Computed values

- CrN (space group I4/mmm, No. 139): LAK calculated band gap 0.28 eV
- Pb2SeTe (space group R-3m, No. 166), under biaxial strain of -1% in the (0001) plane: DFT-LDA lowest zone-center optical phonon frequency (negative if imaginary) 29.75 cm⁻¹
- Ge3As4 (space group P6_3/m, No. 176): r2SCAN meta-GGA lowest zone-center optical phonon frequency (negative if imaginary) -130.1 cm⁻¹
- GaInPSb (space group Pmm2, No. 25), under biaxial strain of +1% in the (001) plane: DFT (PBE) lowest zone-center optical phonon frequency (negative if imaginary) 56.63 cm⁻¹
- Pd2SeS3 (space group Pc): rev-vdW-DF2 lattice parameter along the a axis 7.370 angstrom, unit-cell edge length b 5.595 angstrom, lattice constant c 5.685 angstrom, ρ 5.498 g cm⁻³, mean NN distance 2.240 angstrom, cell angle beta (conventional cell) 90.58 °
- Cd2SeTe (space group Pmn2_1, No. 31): SevenNet-0 (machine-learned potential) atomic volume 33.1 Å3/atom
- SnGe (space group P6_3mc, No. 186): PET-MAD-S 1.6 (machine-learned potential) ΔE relative to I-4m2 -255.6 meV per atom
- Ga3AlN2As2 (space group P3m1, No. 156), under 5 GPa pressure: PET-MAD-S 1.6 (machine-learned potential) atomic volume 15.8 Å3/atom
- chalcopyrite AgAlTe2: DFT-LDA (remark: without LO-TO splitting) maximum zone-center phonon frequency (no LO-TO splitting) 318 cm⁻¹
- Ga2AlBP4 (space group R3m, No. 160): DFT-LDA atomic volume 17.7 Å3/atom
- Fe2GaSi (space group P-6m2, No. 187): DFT (PBEsol) total magnetic moment per atom 0.74 Bohr magnetons per atom
- La2MoN2O2 (space group P-6m2, No. 187), under 20 GPa pressure: DFT (PBEsol) relative change in volume ΔV/V0 -9.599 %
- LaIn6 (space group P4/nbm, No. 125): MACE-MPA-0 (machine-learned potential) atomic volume 27.9 Å3/atom
- Ca3VN3 (space group Cmcm, No. 63): DFT (PBEsol) ΔEf -1.18 eV per atom
- PbCaTi2O6 (space group R3m, No. 160), under biaxial strain of -1% in the (0001) plane: DFT (PBEsol) total energy per atom referenced to zero strain 2.733 meV per atom, average in-plane stress (tensile positive) -3.413 GPa
- YMn12B6 (space group R-3m, No. 166): DFT (PBE) total magnetic moment per atom 0.60 Bohr magnetons per atom
- Al3P2As (space group P3m1): DFT-LDA G_Hill 47.06 GPa, isotropic Young's modulus in the Voigt–Reuss–Hill (VRH) scheme 118.9 GPa, single-crystal elastic constant C11 155.6 GPa, single-crystal elastic constant C12 52.60 GPa, single-crystal elastic constant C13 42.85 GPa
- TiNbN2 (space group P4/mmm, No. 123), under biaxial strain of +1.5% in the (001) plane: DFT (PBEsol) N(E) within ~0.2 eV of EF 0.478 states/eV per atom, average Fermi velocity 7.646 10⁵ m/s, total energy per atom referenced to zero strain 9.881 meV per atom, average in-plane stress (tensile positive) 10.58 GPa
- rock-salt TaC, uniaxial ε_[111] = +1.5%, ε⊥ = 0: DFT-LDA density of states at the Fermi level 0.329 states/eV per atom, average Fermi velocity 9.333 10⁵ m/s
- Na2LaNdO4 (space group I-4m2, No. 119), +1% [110] uniaxial strain: DFT (PBEsol) lattice parameter along the a axis 4.751 angstrom, lattice constant c 11.00 angstrom, ρ 5.260 g cm⁻³, mean NN distance 2.381 angstrom, d_min(O–first shell) 2.347 angstrom, maximum distance from O to its first-shell neighbors 2.429 angstrom
- TlYCdN2 (space group Pmm2, No. 25): DFT (PBEsol) N(E) within ~0.2 eV of EF 0.045 states/eV per atom
- ZrS2, isolated sheet, fixed ZrSe2 cell: DFT (PBEsol) mean NN distance 2.570 angstrom, thickness between the outermost atoms 2.793 angstrom, average S-site bond length (3 nearest neighbors) 2.570 angstrom
- TaCu (space group C2/m, No. 12), -1% [100] uniaxial strain: ADP (force field) (remark: doubtful: it relaxed to a cell whose proportions differ from the given one's by over 8%) atomic volume 16.2 Å3/atom
- zinc-blende ZnS (space group F-43m, No. 216), under biaxial strain of -1% in the (001) plane: DFT-LDA (remark: without LO-TO splitting) maximum zone-center phonon frequency (no LO-TO splitting) 298 cm⁻¹ [expt.: unstrained ZnS (F-43m): highest zone-centre phonon 277 cm⁻¹ (Raman scattering at room temperature)]
- TiCo2Al (space group P4/mmm, No. 123), -1.6% [001] uniaxial strain: DFT (PBEsol) lowest zone-center optical phonon frequency (negative if imaginary) 201.6 cm⁻¹
- Sn2SSe, isolated sheet, fixed Ge2SSe cell: HSE06 hybrid DFT electron affinity χ 2.93 eV
- WMoS4 (space group P-6m2, No. 187), +2.4% [0001] uniaxial strain: GFN1-xTB (tight binding) (remark: doubtful: it relaxed to a cell whose proportions differ from the given one's by over 8%) total energy per atom referenced to zero strain 2.247 meV per atom, uniaxial stress (tension positive) 1.602 GPa
- RbAu (space group Pm-3m, No. 221): PBE+D3(BJ) (remark: without LO-TO splitting) maximum zone-center phonon frequency (no LO-TO splitting) 75 cm⁻¹
- alpha-CuInSe2, under biaxial strain of -1.5% in the (001) plane: DFT (PBEsol) lattice parameter along the a axis 5.676 angstrom, lattice constant c 11.83 angstrom, ρ 5.862 g cm⁻³, mean NN distance 2.441 angstrom, d_min(Se–first shell) 2.385 angstrom, maximum distance from Se to its first-shell neighbors 2.611 angstrom [expt.: unstrained CuInSe2 (I-42d): density 5.75 g/cm³; unstrained CuInSe2 (chalcopyrite, I-42d): a = 5.789, c = 11.612 Å (298 K)]
- HgZnS2 (space group P3m1, No. 156): MACE-MPA-0+D3(BJ) (machine-learned potential) lowest zone-center optical phonon frequency (negative if imaginary) 44.90 cm⁻¹
- Cd2AsBr (space group P3m1, No. 156): AM05 ΔEf -0.29 eV per atom
- Ta2O5 (space group Pmmn, No. 59), under biaxial strain of -2% in the (100) plane: DFT (PBEsol) atomic volume 13.5 Å3/atom [expt.: unstrained Ta2O5 (Pmmm): volume 12.73 Å³/atom (diffraction)]